Simulation summary

formula, symmetry, system, method, remark, result, lab value
Mo3Se5S, -, "2D sheet, strained +1.5% along both in-plane axes", PW91, -, energy relative to the unstrained structure 5.610 meV atom⁻¹; mean in-plane 2D stress (positive = tensile) 1.949 N/m, -
FeCoPtNi, Pmmm, -, SCAN, -, "near-Fermi-level density of states (DOS, window half-width ≈ 0.2 eV) 0.407 states/eV per atom; spin polarisation near the Fermi level -25.41 %; maximum site-projected spin moment 3.166 Bohr magnetons", -
Ca2MgH4P2O10, P-1, -2% biaxial strain in the (001) plane, PBEsol, -, volume per atom 9.4 Å³/atom, unstrained Ca2MgH4P2O10 (P-1): volume 9.77 Å³/atom (diffraction)
RuNiSi4, R-3m, -, AM05, -, "near-Fermi-level density of states (DOS, window half-width ≈ 0.2 eV) 0.345 states/eV per atom", -
Bi2RuFeO6, R3, -, MACE-MPA-0 (machine-learned potential), -, elastic constant C44 45.52 GPa, -
CrHfN2, P4/mmm, -, PBE, doubtful, average nearest-neighbor distance 2.185 Å, -
Li2Zn2GaSb, Pm, -3.6% biaxial strain in the (001) plane, PBE, -, "near-Fermi-level density of states (DOS, window half-width ≈ 0.4 eV) 0.159 states/eV per atom; energy relative to the unstrained structure 20.50 meV atom⁻¹; average in-plane stress (tensile positive) -5.252 GPa", -
TiSnTe4, P2/m, -, optB88-vdW, without LO-TO splitting, highest Γ-point phonon frequency 220 cm-1, -